Simulation summary

C7H4Cl2O in P21, at 2 GPa / r2SCAN+D3(BJ) (remark: without LO-TO splitting) / top zone-centre optical mode: 3229 cm^-1
NaLi3O4 (sodium lithium oxide) in P-1, P-1 ordered phase, 56% dissimilar pairs / GGA-PBEsol (remark: doubtful: the cells may differ in a second way, such as a distortion that only some of them made, so their differences needn't come from the stated change) / relative energy vs. Cm ordering: -33.96 meV per atom
Al2Ga5N4As3 in Imm2 / PET-OMAD-S (machine-learned potential) (remark: doubtful: it includes the strain energy of another functional's geometry) / formation energy: -0.33 eV/atom
Ca2IrAlO6 in C2/m, on the lattice of Ca2IrGaO6 / r²SCAN / calculated Eg: 0.00 eV
Mn-Ru-Pt-Ni compound MnRu2PtNi4 in P4/mmm / r²SCAN (remark: doubtful) / formation energy: 0.06 eV/atom
Rb2Mn3O4 (rubidium manganese oxide) in C2/c / r²SCAN / maximum atom-resolved spin moment: 4.380 Bohr magnetons
Pb2HgSnS4 (lead mercury tin sulfide) in R-3m / r²SCAN / calculated minimum direct band gap: 0.553 eV
Cd6TiO8 (cadmium titanium oxide) in Fm-3m, under 2 GPa / r²SCAN / conduction-band effective mass: 0.23 m0
La3Tl4Sn2 in C2/m / GGA-PBEsol / formation energy: -0.52 eV/atom
ScGaSi2 in P-3m1 / r2SCAN+SOC / formation energy: -0.31 eV/atom
Pb2Ti2O5 (lead titanium oxide) in Pmmm / GGA-PBEsol / formation energy: -2.15 eV/atom
Pt-Cu compound Pt3Cu4 in R3m / EAM (force field) / atomic volume: 13.0 A^3/atom
Mg3TaO4 (magnesium tantalum oxide) in Cmmm / r²SCAN / atomic volume: 9.8 A^3/atom
Co-Ru-Al compound Co2RuAl4 in R3m / r2SCAN+rVV10 (remark: doubtful: the average over energy may be far from the value at the Fermi level itself, and can even change the other way) / density of electronic states g(E) within roughly 0.2 eV on either side of the Fermi level: 0.492 states/eV per atom
lutetium tantalate in Cmc21, under uniaxial strain of +2% in the [001] direction / GGA-PBEsol / conduction-band effective mass: 1.65 m0
L10 VRh, under uniaxial strain of +2% in the [100] direction / r2SCAN+SOC / atomic volume: 13.5 A^3/atom [observed: unstrained VRh (P4/mmm): volume 13.58 Å³/atom (diffraction)]
Fe-Mn-Ni compound Fe5MnNi6 in Immm / SevenNet-l3i5 (machine-learned potential) / formation energy: -0.09 eV/atom
B5AlN4As2 in R3 / HSE / strong-absorption edge at α = 10 × 10⁴ cm⁻¹: 3.952 eV / R at 589 nm: 20.72 % / optical constant n at 589 nm: 2.671 / k (589 nm): 0.000 / optical constant n at 193 nm: 2.663 / k (193 nm): 1.264
Zr2WC2 (zirconium tungsten carbide) in P4/mbm / PET-MAD-S 1.6 (machine-learned potential) (remark: without LO-TO splitting) / top zone-centre optical mode: 558 cm^-1
Ni-Cu-Al compound Ni3CuAl2 in P3m1 / LDA / incompressibility: 178 GPa
MnFeZrGe2 (manganese iron zirconium germanide) in I-4m2, (110)-plane biaxial strain: +2% / GGA-PBEsol / strain perpendicular to the (110) plane: -1.344 %
In-Y-Ga compound InYGa in P-62m / HSE (remark: doubtful: it includes the strain energy of another functional's geometry) / formation energy: -0.60 eV/atom
Co3CuAl4 in P4/mmm / r²SCAN / formation energy: -0.49 eV/atom
Ti5CuNi2 in P4/mmm / r²SCAN / crystal density: 6.113 g/cm3 / mean nearest-neighbour distance: 2.637 angstrom / a: 6.122 angstrom / length of lattice vector c: 6.092 angstrom